DFT results

At the r²SCAN level, Y2Pd5Ga3 (Cmc21) shows a shear modulus of 38 GPa and a Young's modulus of 104 GPa.
According to r²SCAN, Zr4MgN6 (P-1, No. 2) has a shear modulus of 114 GPa and a Young's modulus of 284 GPa.
At the r²SCAN+rVV10 level, thortveitite-type scandium disilicate shows a shear modulus of 78 GPa and a Young's modulus of 205 GPa. In the lab, it shows a Young's modulus of 229 GPa (beta (type C), ceramic, 300 K, nanoindentation).
At the GGA-PBEsol level, Mg2Ca (Fd-3m, No. 227) shows a shear modulus of 20 GPa and a Young's modulus of 49 GPa. Experiment gives Mg2Ca (P63/mmc) a shear modulus of 21.3 GPa (single crystal, Hill average of measured single-crystal elastic constants).
At the r²SCAN+rVV10 level, HgGeSb2 (I-42d) shows a shear modulus of 24 GPa and a Young's modulus of 61 GPa.
According to r²SCAN, Pd6K8Se13 (R-3m, No. 166) has a shear modulus of 11 GPa and a Young's modulus of 30 GPa.
According to r²SCAN+rVV10, In3SbTe3 (Cm, No. 8) has a shear modulus of 15 GPa and a Young's modulus of 38 GPa.
At the r²SCAN level, Zr4O5N2 (Fmm2, No. 42) shows a shear modulus of 97 GPa and a Young's modulus of 250 GPa.
At the r²SCAN level, Co3Ge2Si (P-6, No. 174) shows a shear modulus of 109 GPa and a Young's modulus of 273 GPa.
According to r²SCAN, SrLiAsO4 (P31c, No. 159) has a shear modulus of 38 GPa and a Young's modulus of 96 GPa.
According to r²SCAN+rVV10, calcium hafnium sulfide (CaHfS3) (Pnma, No. 62) has a shear modulus of 46 GPa and a Young's modulus of 115 GPa.
At the r²SCAN+rVV10 level, GaInAs2 (Pna21, No. 33) shows a shear modulus of 36 GPa and a Young's modulus of 92 GPa.